Computed values

Formula & Symmetry & Case & Theory & Atomic volume [Å³ per atom] & lab value \\
\hline
B2 TiOs & Pm-3m & - & r2SCAN & 14.6 & volume = 14.47 Å³/atom (diffraction) \\
monoclinic Y3U2O10 & #12 & - & r2SCAN & 12.6 & - \\
Pd4GaGe3 & Cm & - & r2SCAN & 16.4 & - \\
orthorhombic Ca3GeBr2 & #71 & - & HSE06 & 29.8 & - \\
tetragonal MgCdS2 & #115 & - & r2SCAN+rVV10 & 23.7 & - \\
trigonal Li2Zn2W2O9 & #165 & - & HSE06 & 10.9 & - \\
triclinic Y36W5MoO72 & #2 & - & r2SCAN & 13.5 & - \\
tetragonal GdNi2Ge2 & #139 & - & r2SCAN & 16.1 & - \\
orthorhombic BaInAlTe4 & #23 & - & r2SCAN & 37.3 & - \\
Pr2Sn2O7 & Fd-3m & - & r2SCAN+rVV10 & 13.7 & - \\
rhombohedral InGaAsP & #160 & - & r2SCAN+rVV10 & 24.0 & - \\
Bi7NbSi8O28 & P1 & - & HSEsol & 13.0 & - \\
triclinic Mg6AgGa3 & #2 & no spin & r2SCAN & 19.1 & - \\
NaInSe2 & R-3m & no spin & r2SCAN+rVV10 & 23.7 & NaInSe2 (R-3m): volume = 23.79 Å³/atom (diffraction) \\
Co3PbSn5 & C2/m & - & r2SCAN & 22.0 & - \\
Sr3In4Al2 & Cm & - & r2SCAN & 28.2 & - \\
orthorhombic lithium tantalate & #62 & - & r2SCANh & 10.1 & LiTaO3 (R3c): volume = 10.56 Å³/atom (diffraction) \\
hexagonal La3CuGeSe7 & #173 & - & r2SCAN+rVV10 & 25.5 & volume = 25.46 Å³/atom (diffraction) \\
bismite (bismuth(III) oxide) & - & - & r2SCAN+rVV10 & 16.3 & volume = 16.47 Å³/atom (diffraction) \\
kyawthuite (BiSbO4) & C2/c & - & r2SCAN+rVV10 & 12.9 & volume = 12.86 Å³/atom (293 K, diffraction) \\
monoclinic ZrGe2O6 & #15 & - & r2SCAN & 14.3 & - \\
rhombohedral Mn2Fe5Al & #166 & - & r2SCAN & 12.6 & - \\
V & Im-3m & - & PBEsol & 12.9 & volume = 13.86 Å³/atom (diffraction) \\
Cu2HgSnSe3S & Cm & - & r2SCAN & 23.8 & - \\
tetragonal K3IrO4 & #139 & - & r2SCAN & 17.6 & - \\
orthorhombic Al2ZrO5 & #63 & - & r2SCAN & 11.2 & - \\
orthorhombic KAu3In4 & #62 & - & r2SCAN & 25.8 & - \\
orthorhombic Y2TlPb3 & #38 & - & r2SCAN & 28.2 & - \\
Sr24Hf3ZrO32 & Pm-3m & - & r2SCAN & 17.4 & - \\
orthorhombic CsBeAsO4 & #33 & - & r2SCAN & 15.4 & volume = 15.20 Å³/atom (293 K, diffraction) \\
monoclinic Hf3TiN2 & #6 & - & r2SCAN & 14.6 & - \\
cubic lead & #225 & - & r2SCAN & 31.2 & volume = 30.33 Å³/atom (diffraction) \\